DFT results

CuTi₄Al₅ [P4/mmm, tetragonal] (applied [001]–[110] shear of +1.5%) was studied in optB88-vdW, where its calculated band gap equals 0.00 eV.
Within r2SCANh, C₁₄H₆Br₂O₂ [P1̄, triclinic] (under 6 GPa pressure) is found to have a calculated band gap of 1.64 eV.
Within PET-OMat-S (machine-learned potential), Ta₃Cr₅ [Cmmm, orthorhombic] (remark: without LO-TO splitting) is found to have a highest optical phonon frequency at Γ of 290 cm⁻¹.
KVCl₆ [F4̄3m, cubic] (uniaxially strained by +2% along [111]) was studied in RS-DDH, where its calculated smallest direct gap equals 2.810 eV.
VS3 [P-1] was studied in PBEsol+DMFT, where its largest local d moment surviving at long times in the paramagnet equals 1.012 Bohr magnetons, its maximum instantaneous local moment of a d shell equals 1.928 Bohr magnetons and its quasiparticle mass enhancement equals 3.215.
Within PET-OMat-S (machine-learned potential), Ba₂ZnMg [Imm2, orthorhombic] is found to have a heat of formation of -0.07 eV atom⁻¹.
cubic cesium hexabromohafnate was studied in DD-PBE0, where its calculated band gap equals 5.68 eV.
Within HSE06+D3, Kr [P63/mmc] is found to have a calculated smallest direct gap of 8.643 eV, a harmonic average of the effective mass of holes over crystal directions of 3.141 m_0, a G_VRH of 0.86 GPa, a polycrystalline Young's modulus (Hill) of 2.16 GPa, a stiffness matrix element C11 of 2.75 GPa and a stiffness matrix element C12 of 1.10 GPa. Experimentally, Kr (Fm-3m) has a band gap of 11.6 eV (exciton series limit in absorption and reflection).